First-principles data

With DFT-r2SCAN, we obtain for YZn11Ge in C2/m an atomic volume of 15.6 Å³ per atom.
With r²SCAN+U, we obtain for Fe3O4 in P21 an atomic volume of 10.8 Å³ per atom. Experiment gives Fe3O4 (Fd-3m) a volume of 10.49 Å³/atom (diffraction).
With DFT-r2SCAN, we obtain for La2CoSi2 in No. 12 an atomic volume of 22.7 Å³ per atom.
With r²SCAN+rVV10, we obtain for KAgAuBr6 in No. 1 an atomic volume of 32.4 Å³ per atom.
With r²SCAN+rVV10, we obtain for C21H21ClSn in No. 146 an atomic volume of 10.5 Å³ per atom. As measured, it has a volume of 11.15 Å³/atom (298 K, diffraction).
With DFT-r2SCAN, we obtain for Y6Mg23Ga in No. 225 an atomic volume of 24.5 Å³ per atom.
With DFT-r2SCAN, we obtain for Na4In3AsS8 in No. 166 an atomic volume of 20.8 Å³ per atom.
Calculations on CsBi3Se5 in Pnma with r²SCAN+rVV10 yield an atomic volume of 32.3 Å³ per atom. Measurements on it find a volume of 32.86 Å³/atom (293 K, diffraction).
With DFT-r2SCAN, we obtain for Sr3ZnAl4O10 in Pca21 an atomic volume of 13.8 Å³ per atom.
With r²SCAN+rVV10, we obtain for K6MgTe4 in No. 186 an atomic volume of 39.4 Å³ per atom.
With DFT-r2SCAN, we obtain for CrPd2Ag in No. 123 an atomic volume of 15.4 Å³ per atom.
Calculations on NiAsSe in No. 29 with DFT-r2SCAN yield an atomic volume of 16.6 Å³ per atom. As measured, NiAsSe (P213) has a volume of 16.66 Å³/atom (diffraction).
Calculations on Ca2PuO6 in No. 58 with DFT-r2SCAN yield an atomic volume of 16.2 Å³ per atom.
Calculations on Ca2Mg3Ag in P63/mmc with DFT-r2SCAN yield an atomic volume of 26.0 Å³ per atom.
Calculations on C5H5BF3NO in No. 2 with r²SCAN+rVV10 yield an atomic volume of 9.5 Å³ per atom. Experiment gives it a volume of 10.15 Å³/atom (93 K, diffraction).
Calculations on Ca2RhHfO6 in No. 14 with DFT-r2SCAN yield an atomic volume of 12.0 Å³ per atom.